First-principles data

[PBEsol] InAuSeTe (#156), at 2 gigapascals: volume = 29.2 Å³ per atom
[PET-OMat-S (machine-learned potential)] alpha-cesium chloride (#221), under biaxial strain of +1.5% in the (001) plane, other dimensions fixed (remark: without LO-TO splitting): highest zone-center phonon frequency = 66 cm⁻¹ [expt.: CsCl (Pm-3m): highest zone-centre phonon = 101 cm⁻¹ (film, far-infrared transmission)]
[PET-OMat-S (machine-learned potential)] Cu3NiRu (#107): lowest optical phonon at the zone centre (negative if imaginary) = 91.67 cm⁻¹
[PBE] AlZn2Ni3 (#123), uniaxial [110] strain of -2.4%: volume = 12.1 Å³ per atom
[PBEsol] NbZrPb2O6 (#99): volume = 14.0 Å³ per atom
[PBEsol] 2H-barium manganite (#194) (remark: not the ground state): net magnetic moment = 0.60 μB per atom
[r²SCAN] SnHf2Sr3O9 (#123), at 2.5 gigapascals: lattice constant a = 4.080 Å, lattice constant c = 12.19 Å, density = 7.223 g/cm³, mean distance to the nearest neighbour = 2.200 Å, shortest distance from Sn to its first shell of neighbours = 2.014 Å, longest distance from Sn to its first shell of neighbours = 2.040 Å
[LDA+SOC] AuTh (#63), (001)-plane biaxial strain: +3%: density of states within about 0.2 eV of the Fermi level = 1.123 states/eV per atom
[SCAN] rubidium aluminate (#227): calculated smallest direct gap = 4.021 eV
[PBEsol] BaSrZr2O6 (Fm-3m), at 8 GPa: mean electron effective mass = 0.47 electron masses
[PBE] W6Mo4Ni5 (P42/mnm): calculated gap between filled and empty bands at the mesh's k-points, which can be wider than the band gap (0 if under 0.1 eV) = 0.00 eV
[LDA] C16 FeZr2 (remark: doubtful: it includes the strain energy of another functional's geometry): formation energy = -0.24 eV per atom
[PET-OMAD-S+D3(BJ) (machine-learned potential)] W3MoS6Se2 (#8): formation energy = -0.93 eV per atom
[PBE+D3(BJ)] Mo4S5Se3 (P3m1): density = 5.952 g/cm³, mean distance to the nearest neighbour = 2.433 Å, lattice constant a = 3.195 Å, lattice constant c = 24.64 Å, mean distance from the Mo site to its 6 nearest neighbours = 2.448 Å
[LDA] ordered Ta0.5Nb0.5O2 (#65): density of states within about 0.2 eV of the Fermi level = 0.495 states/eV per atom
[SCAN] Ga2Al3YN6 (#156), (0001)-plane biaxial strain: -1.2%: calculated smallest direct gap = 1.379 eV
[PBEsol] paraelectric lithium tantalate, at 4 gigapascals: calculated band gap = 3.34 eV [expt.: LiTaO3 (R3c) at ambient pressure: band gap = 4.7 eV]
[PBE] CdZnO2 (R3m), -1.5% biaxial strain in the (10-10) plane: volume = 14.3 Å³ per atom
[PBEsol] RuFeCoSi (F-43m): formation energy = -0.36 eV per atom
[PBE] corundum-type rhodium(III) oxide, under biaxial strain of +1.6% in the (0001) plane, other dimensions fixed: mean electron effective mass = 2.30 electron masses
[PBE+D4] In2SeS, sheet: hole mass (harmonic mean over directions) = 4.913 m_e
[r²SCAN] Ge5C7 (#8): density of states within about 0.4 eV of the Fermi level = 0.162 states/eV per atom
[SevenNet-l3i5+D3(BJ) (machine-learned potential)] SnSc2MgO6 (#44): formation energy = -2.73 eV per atom
[r²SCAN] Si2N2O (Cmc21): volume = 11.9 Å³ per atom [expt.: volume = 11.82 Å³/atom (diffraction)]